First-principles data

| Crystal | Symmetry | Case | Theory | Remark | top zone-centre optical mode [cm^-1] | experiment |
|---|---|---|---|---|---|---|
| Ba1 S2 Sn1 | No. 166 | - | PET-OMat-S (machine-learned potential) | without LO-TO splitting | 218 | - |
| cadmium gallate | No. 82 | - | DFT (r2SCAN) | without LO-TO splitting | 744 | - |
| nickel selenide | No. 131 | +3% [001] uniaxial strain, lateral dimensions fixed | DFT (PBEsol) | without LO-TO splitting | 298 | - |
| CuAu-I-type Ga2AsSb | - | - | DFT (PBE) | without LO-TO splitting | 219 | - |
| Pb2ZrTiO6 | Pmm2 | - | SevenNet-l3i5 (machine-learned potential) | without LO-TO splitting | 716 | - |
| wurtzite cadmium telluride | - | - | DFT (PBEsol) | without LO-TO splitting | 145 | CdTe (F-43m): highest zone-centre phonon = 141 cm⁻¹ (Raman scattering) |
| fluorite magnesium fluoride | No. 225 | - | DFT (r2SCAN) | without LO-TO splitting | 416 | MgF2 (rutile, P42/mnm): highest zone-centre phonon = 511.2 cm⁻¹ (single crystal, 300 K, Raman spectroscopy) |
| Ge1 Ru2 Si1 | No. 123 | - | SevenNet-l3i5 (machine-learned potential) | without LO-TO splitting | 255 | - |
| CuPt-ordered InGaAs2 | - | +2% (0001) biaxial strain | DFT (PBEsol) | without LO-TO splitting | 242 | - |
| TiO2 | P3221 | +0.8% biaxial strain in the (0001) plane | DFT (PBEsol) | without LO-TO splitting | 970 | unstrained TiO2 (rutile, P42/mnm): highest zone-centre phonon = 826 cm⁻¹ (single crystal, B2g mode) |
| Hg1 S3 Te1 Zn3 | No. 8 | - | Stillinger-Weber (force field) | without LO-TO splitting | 439 | - |
| Ir1 Pd1 Ti6 | No. 187 | - | SevenNet-l3i5 (machine-learned potential) | without LO-TO splitting | 212 | - |
| Hf2Ti2CN3 | R-3m | - | PET-MAD-S 1.6 (machine-learned potential) | without LO-TO splitting | 655 | - |
| B2NP | R3m | - | DFT (PBE) | without LO-TO splitting | 996 | - |
| α-tin monoxide | - | -2.25% biaxial strain parallel to (001), zero out-of-plane strain | PBE+D3 | without LO-TO splitting | 511 | - |
| alpha-GeTe | R3m | +1.6% biaxial strain in the (11-20) plane | DFT-LDA | without LO-TO splitting | 143 | unstrained GeTe (R3m): highest zone-centre phonon = 123 cm⁻¹ (Raman) |
| Hg1 S1 Se1 Zn1 | No. 25 | - | DFT (r2SCAN) | without LO-TO splitting | 265 | - |
| Cd6 S3 Se2 Te1 | No. 156 | - | Stillinger-Weber (force field) | without LO-TO splitting | 364 | - |
| L12 NiPt3 | No. 221 | - | EAM (force field) | not the ground state; without LO-TO splitting | 200 | - |
| CdZnTe2 | P3m1 | - | DFT (PBEsol) | without LO-TO splitting | 176 | - |
| Al2 In1 N4 Y1 | No. 111 | - | DFT (PBEsol) | without LO-TO splitting | 656 | - |
| silver(II) oxide | No. 131 | +0.75% (001) biaxial strain | DFT (r2SCAN) | without LO-TO splitting | 466 | - |
| Ge1 S1 Se1 | - | two-dimensional (2D) nanosheet, biaxial in-plane strain ε = +1% | MACE-MPA-0 (machine-learned potential) | without LO-TO splitting | 298 | - |
| HfPd6Ge3Si3 | P-6m2 | - | PET-OMat-S (machine-learned potential) | without LO-TO splitting | 367 | - |